Calculated properties

At the r2SCANh level, Sb₅AsSe₃Te₃ (No. 156) (remark: doubtful: the step to a band edge, which was taken from another method's bands, may not hold here) shows a computed band gap of 0.28 eV.
According to TPSS, Al₂NiRu (No. 65) has a computed band gap of 0.00 eV.
According to hybrid DFT (HSE06), Al₂BiLaO₆ (No. 123) has a computed band gap of 4.44 eV.
At the HSE06@PBE level, WMgSr₂O₆ (No. 87) (+1.6% axial strain in the [001] direction) shows a computed band gap of 4.87 eV. When unstrained WMgSr2O6 (I4/m) is measured, the optical gap is 3.6 eV (onset of absorption, approximate).
According to PBE+D3, CaBaF₂Cl₂ (No. 99) (-0.8% axial strain in the [001] direction) has a computed band gap of 5.40 eV.
According to DFT-PBEsol, BaBrI (No. 216) (pressure: 4 GPa) has a computed band gap of 3.87 eV. In the lab, BaBrI (Pnma) at ambient pressure shows a band gap of 5.58 eV (measured exciton peak).
At the DFT-PBEsol level, Fe2RuNi (R-3m) (on the lattice of Fe2CoNi) shows a computed band gap of 0.00 eV.
At the DFT-PBE level, SnNiRuSi (No. 31) (+1.6% (100) biaxial strain) shows a computed band gap of 0.00 eV.
At the HSEsol level, KBiTi2O6 (I-42m) shows a computed band gap of 3.49 eV. Experiment gives K0.5Bi0.5TiO3 (alloy, P4mm) an optical gap of 3.01 eV (ceramic, direct, (αhν)^2 plot, UV-visible Tauc plot).
According to revTPSS, Ti5TaAl2C4 (P3m1) has a computed band gap of 0.00 eV.
According to hybrid DFT (HSE06), SnAg₂MgS₄ (No. 82) has a computed band gap of 1.85 eV.
At the PBE0@PBE level, AlB₃N₄ (No. 25) (pressure: 2 GPa) shows a computed band gap of 5.27 eV.